Be2ZnSe3 (#9), under biaxial strain of +3.6% in the (001) plane by r2SCAN -> lowest optical phonon at the zone centre (negative if imaginary) 78.01 cm⁻¹, mean electronic relative permittivity 5.850, long-wavelength refractive index (mean over directions) 2.419
GaNbO4 (C2/m), +0.75% biaxial strain in the (001) plane by r2SCAN+D3(BJ)-ATM -> energy relative to the unstrained cell 1.552 meV/atom, mean in-plane stress, positive in tension 2.644 GPa
BaSr2Pb3S6 (#12) by MS0 -> calculated smallest direct gap 2.199 eV
SiTeS (#24) by LDA (remark: doubtful: it includes the strain energy of another functional's geometry) -> energy of mixing from SiS2 and SiTe2 in the I-42d structure 33.96 meV/atom
LiZrIrSn (F-43m) by mBEEF -> formation energy -0.91 eV/atom
ScIrCo4 (#216) by r2SCAN -> formation energy -0.27 eV/atom
KGaGe (#194) by PBEsol (remark: without LO-TO splitting) -> highest zone-center phonon frequency 271 cm-1
Mg2AuN (#160) by PBEsol -> volume 14.2 Å³/atom
Ag2CdSiSe3Te (#8), under biaxial strain of +3% in the (100) plane by HSE06 (remark: without LO-TO splitting) -> highest zone-center phonon frequency 393 cm-1
copper(II) sulfide (CuS) (#216) by PBEsol+DMFT -> largest lasting moment of a d shell in the paramagnet 0.014 μB, largest instantaneous moment of a d shell 0.420 μB, mass enhancement of the quasiparticles 1.006
YInS3 (#36), in the unit cell of ScInS3 by rVV10 (remark: without LO-TO splitting) -> highest zone-center phonon frequency 372 cm-1
strontium nitride chloride (Sr2NCl) (#166) by PBEsol -> volume 22.3 Å³/atom; vs lab value: volume = 22.81 Å³/atom (diffraction)